DFT results

## orthorhombic GaNaH₄ (Ama2)
r2SCAN results
bulk modulus B_0: 13 GPa

## tetragonal GaAgSe₂ (P4̄m2)
r2SCAN+rVV10 results
net spin moment: 0.00 μB per atom

## orthorhombic Bi₂CaTe₂S₂ (Pnma)
rev-vdW-DF2 results
heat of formation: -0.73 eV/atom

## rhombohedral RbICl₂ (R3̄m)
r2SCAN+rVV10 results
net spin moment: 0.00 μB per atom

## Mg2VO3 (C2/m)
r2SCAN+U results
min(E_non-FM) − E_FM: -195 meV per magnetic atom

## beta-HgAg₂I₄
r2SCAN+rVV10 results
heat of formation: -0.29 eV/atom

## monoclinic Li₄SbS₂I₃ (P2₁)
r2SCAN+D4 results
volume per atom: 25.4 A^3/atom

## MnSb2O6 (P-31m)
r2SCAN+U results
heat of formation: -1.76 eV/atom

## cubic CuNiLi₂H₆ (Fm3̄m)
r2SCAN results
volume per atom: 7.1 A^3/atom

## monoclinic FeO₂H₂F (C2)
HSE06 results
computed smallest valence-to-conduction band separation at the same k-point: 4.24 eV

## Pt8Pb (I4/mmm)
PBE results
shear modulus: 41 GPa
Young's modulus: 115 GPa

## cubic Na3Sb (Fm-3m)
r2SCAN results
heat of formation: -0.55 eV/atom
expt.: Na3Sb (hexagonal, P63/mmc): formation enthalpy = -0.588 eV/atom (298 K)

## zircon-type ScPO₄ (I4₁/amd)
PBE results
net spin moment: 0.00 μB per atom

## hexagonal Sn₂AlYb₂Li (P6̄m2)
r2SCAN results
volume per atom: 23.2 A^3/atom

## monoclinic TaMnO₃F (Cc)
r2SCAN+U results
computed smallest valence-to-conduction band separation at the same k-point: 2.87 eV

## hexagonal VLiCl₃ (P6₃22), transition: Néel
r2SCAN+U+rVV10 fit to orders results
Weiss constant from a fit to ordered spin states: -608 K
spin-wave bandwidth (total-energy mapping method): 94 meV
spin-wave velocity v_sw from exchange constants fitted to different magnetic orders: 42.3 km s⁻¹

## RbK2Ag2Au5 (Cmmm)
r2SCAN results
volume per atom: 27.3 A^3/atom

## marcasite-type FeP2 (Pnnm)
r2SCAN results
net spin moment: 0.00 μB per atom

## trigonal ZrNCl (P3m1)
HSE06 results
computed energy band gap: 4.10 eV
expt.: ZrNCl (R-3m): band gap = 3.0 eV

## hexagonal Cs₂Te (P6₃/mmc)
r2SCAN results
computed energy band gap: 2.25 eV
expt.: Cs2Te (Pnma): band gap = 3.2 eV (p-type)

## triclinic MoLiO₃ (P1̄)
r2SCAN results
maximum atomic magnetic moment μ_max: 0.38 μB
saturation magnetic polarisation J_s: 0.00 T
absolute spin polarisation at the Fermi level: 0.0 %
min(E_non-FM) − E_FM: -5 meV per magnetic atom

## ThSnBr6 (P-6)
r2SCAN+rVV10 results
volume per atom: 30.2 A^3/atom

## rhombohedral Na₂SBr₆ (R3̄)
r2SCAN+rVV10 results
heat of formation: -0.75 eV/atom

## NaDyTi2O6 (Imm2)
r2SCAN results
heat of formation: -3.32 eV/atom